Calculated properties

Formula  Space group  Case  Theory  Remark  Result  measured
zinc-blende ZnS  F-43m  -  PBEsol  doubtful: the k-mesh, or the interpolation on it, may be too coarse  formation energy from the elements -0.82 eV per atom  formation enthalpy = -205.98 kJ/mol (sphalerite, 298.15 K)
ordered ZrBr$_{1.5}$Cl$_{2.5}$  No. 1  +2% biaxial (001) strain at constant perpendicular cell length  PBE+D3(BJ)  -  calculated VBM–CBM gap 3.10 eV  -
Al4PAs3  Pmm2  -  PET-OMat-S (machine-learned potential)  -  θ$_D$^el 410.9 K  -
InHgH$_2$O$_2$  No. 5  -  PBEsol  -  formation energy from the elements -0.71 eV per atom  -
TaNbCN  No. 38  Amm2 symmetry before relaxation  PBEsol  -  mass per unit volume 11.59 g/cm³; mean nearest-neighbour (NN) spacing 2.191 Å; lattice parameter a 4.415 Å; unit-cell parameter b 4.414 Å; c-axis lattice parameter 13.23 Å; minimum nearest-neighbour distance for Nb 2.184 Å  -
ZrGa$_2$  No. 70  -  PET-OMAD-S (machine-learned potential)  -  cell volume per atom 17.9 Å³ per atom  ZrGa2 (Cmmm): volume = 17.69 Å³/atom (diffraction)
BaPbHfZrO6  Pmmm  -  PBEsol  -  calculated E$_g$ (direct) 3.608 eV  -
Co2PtNiSi4  Pm  +2.4% uniaxial strain along [010]  SevenNet-l3i5 (machine-learned potential)  -  cell volume per atom 12.8 Å³ per atom  -
Cu$_2$Br$_3$  No. 167  -  PBE+D4  doubtful: it includes the strain energy of another functional's geometry  formation energy from the elements -0.42 eV per atom  -
anatase TiO2  I41/amd  at 12 GPa  PBEsol  -  ε(0) 40.5  TiO2 (anatase, I41/amd) at ambient pressure: static permittivity = 31
Co4InGa  P-6m2  -  LDA  -  calculated VBM–CBM gap 0.00 eV  -
ordered In$_{0.75}$Ga$_{0.25}$  No. 65  at 1 GPa  PBEsol  -  largest In–ligand distance in the first coordination shell 3.343 Å; relative volume change -1.971 %  -
ordered Ge$_{1.5}$Si$_{1.5}$N$_4$  No. 146  (0001) plane strained biaxially by +0.75%  LDA  -  ΔE vs. the undeformed cell 1.809 meV/atom; ⟨σ$_∥$⟩ (tension positive) 3.890 GPa  -
HoTb$_2$Ni$_7$B$_2$  No. 194  -  PBE  -  lattice parameter a 5.070 Å; c-axis lattice parameter 14.30 Å  -
W$_3$Mo$_4$  No. 160  -  PET-OMAD-S (machine-learned potential)  -  K$_0$ 276 GPa  -
HfMoN$_2$  No. 164  (0001) plane strained biaxially by -1.5%  PBEsol  -  DOS within ~0.2 eV of E$_F$ 0.249 states/eV per atom; Fermi velocity averaged over the Fermi surface 3.962 10⁵ m/s  -